DFT results

PBEsol run on ordered In₀.₅Ga₀.₅Sb (space group Cm, No. 8), R3m order finished: theoretical band gap = 0.0 eV [experiment: In0.5Ga0.5Sb (alloy, F-43m): band gap 0.43 eV]
GFN1-xTB (tight binding) run on ordered Sn₀.₁₂₅Si₀.₈₇₅C (space group Pm, No. 6) finished: hole mass (harmonic mean over directions) = 1.123 m_e, shear modulus (Hill average) = 125.2 GPa, Young's modulus (Hill average) = 310.1 GPa, Poisson's ratio (Hill average) = 0.239, Vickers hardness (empirical estimate) = 18.90 GPa
GFN1-xTB (tight binding) run on ordered Hf₀.₂₅Zr₀.₂₅Ti₀.₅Se₂ (space group Pmm2, No. 25) (remark: doubtful: it relaxed to a cell whose proportions differ from the given one's by over 8%) finished: volume = 23 Å³/atom
PBEsol run on MoS₅Ti (space group Pm, No. 6) finished: density of states within about 0.2 eV of the Fermi level = 0.595 states/eV per atom
PBE run on rock salt CTa (space group Fm3̄m, No. 225), -1.6% biaxial strain in the (001) plane (remark: without LO-TO splitting) finished: highest zone-center phonon = 593 cm-1
PBEsol run on HfNZr (space group Cmmm, No. 65), -2.4% biaxial strain in the (100) plane, other dimensions held finished: density of states at the Fermi level = 0.469 states/eV per atom, energy relative to the unstrained cell = 29.78 meV/atom, mean in-plane stress, positive in tension = -13.46 GPa
r2SCAN run on ordered Sc₀.₅Ga₀.₅N (space group R3̄m, No. 166), +1% biaxial strain in the (10-10) plane finished: volume = 11 Å³/atom
GW (G₀W₀@LDA) run on rutile HfO₂, +2% uniaxial strain along [110] finished: theoretical smallest direct gap = 5.801 eV [experiment: unstrained HfO2 (phase not stated): smallest direct gap 5.9 eV]
PBEsol run on ordered CdS₀.₅Se₀.₅, nanosheet, on the lattice of Sn2SSe (remark: without LO-TO splitting) finished: highest zone-center phonon = 268 cm-1
PBEsol run on AlAs₃GaIn (space group P3m1, No. 156) finished: density = 4.918 g/cm³, mean distance to the nearest neighbour = 2.479 Å, lattice constant a = 4.110 Å, lattice constant c = 10.07 Å, mean distance from the As site to its 4 nearest neighbours = 2.519 Å
LDA run on BiSb₃Se₃Te₃ (space group R3m, No. 160), at 4.5 GPa finished: volume = 27 Å³/atom
vdW-DF run on Nb₃Se₄ (space group P6₃/m, No. 176) finished: volume = 23 Å³/atom [experiment: volume 21.48 Å³/atom (diffraction)]
SevenNet-l3i5 (machine-learned potential) run on Al (space group Fm-3m) finished: longitudinal speed of sound in a polycrystal = 6.040 km/s, transverse speed of sound in a polycrystal = 2.538 km/s, elastic Debye temperature = 335.9 K [experiment: longitudinal speed of sound 6420 m/s (298 K, rolled), transverse speed of sound 3111 m/s (isotropic, derived from tabulated elastic moduli), Debye temperature 428 K (referred to 0 K)]
PBE+D3 run on GaLaO₄Sr (space group I4mm, No. 107), +1.5% biaxial strain in the (110) plane finished: electron effective mass = 0.72 m_e
PBEsol run on L12 Fe₃Pt finished: density of states within about 0.2 eV of the Fermi level = 1.158 states/eV per atom, mean Fermi velocity = 3.181 10⁵ m/s, spin polarisation near the Fermi level = -36.58 %, largest spin moment on one atom = 2.576 μB, Drude plasma energy (mean over directions) = 6.181 eV, resistivity times mean free path, ρλ (mean over directions) = 6.216 10⁻¹⁶ Ω m² [experiment: ordered moment 2.7 μB (Cu3Au type, for Fe, 4.2 K, atomically ordered)]
rev-vdW-DF2 run on InO₆Sc₃ (space group Pm, No. 6) finished: electron effective mass = 0.53 m_e
PBE run on As₃GaIn₂ (space group Cm, No. 8), Imm2 order finished: volume = 28 Å³/atom
PBEsol run on Li₂O₆TeTi (space group R3, No. 146) finished: formation energy = -2.0 eV/atom
LDA run on ordered In₀.₁₂₅Ga₀.₃₇₅Al₀.₅N (space group Pm, No. 6) finished: theoretical smallest direct gap = 2.254 eV
LAK run on Ag₇In₃ (space group P3m1, No. 156) finished: density of states within about 0.2 eV of the Fermi level = 0.327 states/eV per atom
r2SCAN run on CuPt (space group P4/mmm, No. 123) (remark: doubtful) finished: density of states within about 0.2 eV of the Fermi level = 0.824 states/eV per atom
MACE-MPA-0 (machine-learned potential) run on CdMgSe₃Zn (space group P3m1, No. 156) finished: elastic constant C44 = 29.64 GPa, Poisson's ratio (Hill average) = 0.315, longitudinal speed of sound in a polycrystal = 4.173 km/s, transverse speed of sound in a polycrystal = 2.167 km/s, elastic Debye temperature = 260.6 K
r2SCAN run on β-CSi finished: theoretical band gap = 1.7 eV [experiment: band gap 2.3 eV (3C, indirect)]
BLYP run on CsPbI3 (space group Pm-3m) finished: Poisson's ratio (Hill average) = 0.302, longitudinal speed of sound in a polycrystal = 2.145 km/s, transverse speed of sound in a polycrystal = 1.143 km/s, elastic Debye temperature = 98.92 K